According to r2SCAN+rVV10, monoclinic MgBeSi2N4 (Pc, #7) has a bulk modulus B of 202 GPa. At the DFT (r2SCAN) level, tetragonal AgZnTe2 (I-42d, #122) shows a mass per unit volume of 5.98 g/cc, a signed distance to the hull of all other phases (positive above) of 97 meV/atom, an E_coh of 2.45 eV/atom and a total DOS at the Fermi energy of 0.72 per eV per atom. According to r2SCAN+rVV10, orthorhombic YBiO4 (Cmmm, #65) has a volume per atom of 14.3 Å³ per atom. According to r2SCAN+rVV10, rhombohedral RbLaSe2 (R-3m, #166) has a volume per atom of 33.6 Å³ per atom. Experimentally, RbLaSe2 (R-3m) has a volume of 33.60 Å³/atom (153 K, diffraction). At the DFT (PBEsol) level, monoclinic Nb2RuIrAu2 (P2/m, #10) shows a mass per unit volume of 15.09 g/cc, a signed distance to the hull of all other phases (positive above) of 127 meV/atom and a total DOS at the Fermi energy of 0.74 per eV per atom. According to DFT (r2SCAN), tetragonal Ba2Ir9Al9 (P4/nmm, #129) has a volume per atom of 17.1 Å³ per atom. According to DFT (r2SCAN), tetragonal ThZrSb (P4/nmm, #129) has a signed distance to the hull of all other phases (positive above) of -43 meV/atom and a total DOS at the Fermi energy of 0.59 per eV per atom. According to DFT (r2SCAN), trigonal Hf3Sn2C2 (P-3m1, #164) has a modulus of elasticity in shear of 89 GPa and a modulus of elasticity of 221 GPa.